Computed values

Formula & Space group & System & measured & Method & Remark & Result \\
\hline
TaW3 & #65 & - & - & DFT-LDA & - & near-Fermi-level density of states (DOS, window half-width ≈ 0.2 eV) 0.377 states/eV per atom; Fermi velocity averaged over the Fermi surface 7.738 10⁵ m/s \\
SnSi3 & R-3m & - & - & PBEsol+SOC & - & near-Fermi-level density of states (DOS, window half-width ≈ 0.2 eV) 0.516 states/eV per atom; Fermi velocity averaged over the Fermi surface 7.925 10⁵ m/s \\
LaCu & #221 & - & - & vdW-DF-C09 & - & near-Fermi-level density of states (DOS, window half-width ≈ 0.2 eV) 1.025 states/eV per atom; Fermi velocity averaged over the Fermi surface 4.827 10⁵ m/s \\
Ge2Ga2Se5 & #164 & - & - & r²SCAN & - & near-Fermi-level density of states (DOS, window half-width ≈ 0.2 eV) 0.132 states/eV per atom \\
NbZrCN & #160 & lattice parameters set to HfZrCN values & - & r²SCAN & - & near-Fermi-level density of states (DOS, window half-width ≈ 0.2 eV) 0.347 states/eV per atom; Fermi velocity averaged over the Fermi surface 6.361 10⁵ m/s \\
Hg3S2Se & #164 & - & - & GGA-PBE & doubtful & near-Fermi-level density of states (DOS, window half-width ≈ 0.2 eV) 0.457 states/eV per atom \\
ZrTa2 & #139 & - & - & GGA-PBE & - & near-Fermi-level density of states (DOS, window half-width ≈ 0.2 eV) 1.275 states/eV per atom \\
TaHf2NbSi4 & #47 & - & - & vdW-DF-cx & - & near-Fermi-level density of states (DOS, window half-width ≈ 0.2 eV) 0.467 states/eV per atom \\
La2PdSiO6 & #123 & - & - & GGA-PBE & doubtful & near-Fermi-level density of states (DOS, window half-width ≈ 0.2 eV) 0.148 states/eV per atom \\
TaWMo2 & #10 & - & - & DFT-LDA & - & near-Fermi-level density of states (DOS, window half-width ≈ 0.2 eV) 0.423 states/eV per atom; Fermi velocity averaged over the Fermi surface 7.303 10⁵ m/s \\
Fe7W & #229 & +0.75% [110]/[001] shear strain & - & DFT-LDA & - & near-Fermi-level density of states (DOS, window half-width ≈ 0.2 eV) 0.651 states/eV per atom; degree of spin polarisation around EF 3.84 %; maximum local spin moment 2.305 μB; ΔE vs. the undeformed cell 0.291 meV per atom; τ 1.181 GPa \\
VCu2Ge & #123 & - & - & GGA-PBE & - & near-Fermi-level density of states (DOS, window half-width ≈ 0.2 eV) 0.557 states/eV per atom; Fermi velocity averaged over the Fermi surface 3.148 10⁵ m/s \\
Sr2TiMoO6 & #87 & -4.5% [100] uniaxial strain, lateral dimensions fixed & - & GGA-PBE & - & near-Fermi-level density of states (DOS, window half-width ≈ 0.2 eV) 0.331 states/eV per atom; applied uniaxial stress (σ > 0 for tension) -14.05 GPa; degree of spin polarisation around EF 7.30 % \\
WCo7 & #123 & - & - & r²SCAN & - & near-Fermi-level density of states (DOS, window half-width ≈ 0.2 eV) 0.742 states/eV per atom; degree of spin polarisation around EF -66.99 %; maximum local spin moment 2.023 μB \\
ReNiP & #189 & - & - & GGA-PBE & - & near-Fermi-level density of states (DOS, window half-width ≈ 0.2 eV) 0.541 states/eV per atom \\
HfZrN2 & #123 & - & - & rSCAN & - & near-Fermi-level density of states (DOS, window half-width ≈ 0.2 eV) 0.299 states/eV per atom; Fermi velocity averaged over the Fermi surface 10.40 10⁵ m/s \\
Fe2CoSi & #123 & - & - & GGA-PBE & - & near-Fermi-level density of states (DOS, window half-width ≈ 0.2 eV) 0.829 states/eV per atom; Fermi velocity averaged over the Fermi surface 1.979 10⁵ m/s; degree of spin polarisation around EF -52.93 %; maximum local spin moment 2.193 μB \\
ScMgGe & P63/mmc & - & - & GGA-PBEsol & - & near-Fermi-level density of states (DOS, window half-width ≈ 0.2 eV) 0.406 states/eV per atom \\
LiAg3 & #139 & (001) biaxial strain, ε = +1% & - & SCAN & - & near-Fermi-level density of states (DOS, window half-width ≈ 0.2 eV) 0.278 states/eV per atom; Fermi velocity averaged over the Fermi surface 11.26 10⁵ m/s \\
Mo2GaC MAX phase & #194 & -3.6% biaxial strain in (11-20), no Poisson relaxation & - & GGA-PBEsol & - & near-Fermi-level density of states (DOS, window half-width ≈ 0.2 eV) 0.508 states/eV per atom; ΔE vs. the undeformed cell 58.94 meV per atom; direction-averaged in-plane stress σip (positive for tension) -21.84 GPa \\
LiNiOS & #160 & - & - & GGA-PBEsol & - & near-Fermi-level density of states (DOS, window half-width ≈ 0.2 eV) 0.587 states/eV per atom; Fermi velocity averaged over the Fermi surface 2.729 10⁵ m/s \\
SnPtSe4 & #164 & - & - & vdW-DF-cx & - & near-Fermi-level density of states (DOS, window half-width ≈ 0.2 eV) 0.141 states/eV per atom \\
NiAg & #123 & - & - & GGA-PBEsol & - & near-Fermi-level density of states (DOS, window half-width ≈ 0.2 eV) 1.235 states/eV per atom; Fermi velocity averaged over the Fermi surface 2.857 10⁵ m/s; degree of spin polarisation around EF -55.42 %; maximum local spin moment 0.300 μB \\
B2 LuIr & - & +1% biaxial strain in (001), no Poisson relaxation & - & GGA-PBEsol & doubtful & near-Fermi-level density of states (DOS, window half-width ≈ 0.2 eV) 0.224 states/eV per atom; Fermi velocity averaged over the Fermi surface 2.432 10⁵ m/s \\
NiSe & - & 2D sheet, +2% in-plane biaxial strain & - & GGA-PBE & - & near-Fermi-level density of states (DOS, window half-width ≈ 0.2 eV) 1.181 states/eV per atom \\
LiPbAlBi2 & #47 & (001) biaxial strain, ε = +1.2% & - & DFT-LDA & doubtful: the k-mesh, or the interpolation on it, may be too coarse & near-Fermi-level density of states (DOS, window half-width ≈ 0.2 eV) 0.544 states/eV per atom \\
ZrV2N3 & #164 & - & - & r²SCAN & - & near-Fermi-level density of states (DOS, window half-width ≈ 0.2 eV) 0.669 states/eV per atom \\
beta-LiPb & - & -2.4% uniaxial strain parallel to [110] & - & GGA-PBEsol & - & near-Fermi-level density of states (DOS, window half-width ≈ 0.2 eV) 0.340 states/eV per atom; Fermi velocity averaged over the Fermi surface 13.80 10⁵ m/s; ΔE vs. the undeformed cell 2.006 meV per atom; applied uniaxial stress (σ > 0 for tension) -1.237 GPa \\
SrAl2Si2 & #164 & at p = 6 GPa & SrAl2Si2 (P-3m1) at ambient pressure: melting point = 1293 K (thermal analysis) & r²SCAN & - & near-Fermi-level density of states (DOS, window half-width ≈ 0.2 eV) 0.102 states/eV per atom; Tm 1286 K \\
CaCu5-type YCu5 & P6/mmm & - & - & WC & - & near-Fermi-level density of states (DOS, window half-width ≈ 0.2 eV) 0.553 states/eV per atom \\
SnGe2 & #164 & - & - & DFT-LDA & doubtful & near-Fermi-level density of states (DOS, window half-width ≈ 0.2 eV) 0.036 states/eV per atom \\
Re2SSe3 & - & 2D sheet & - & GGA-PBEsol & doubtful: the cells may differ in a second way, such as a distortion that only some of them made, so their differences needn't come from the stated change & near-Fermi-level density of states (DOS, window half-width ≈ 0.2 eV) 0.228 states/eV per atom; average in-plane Young's modulus of the sheet 117.2 N/m \\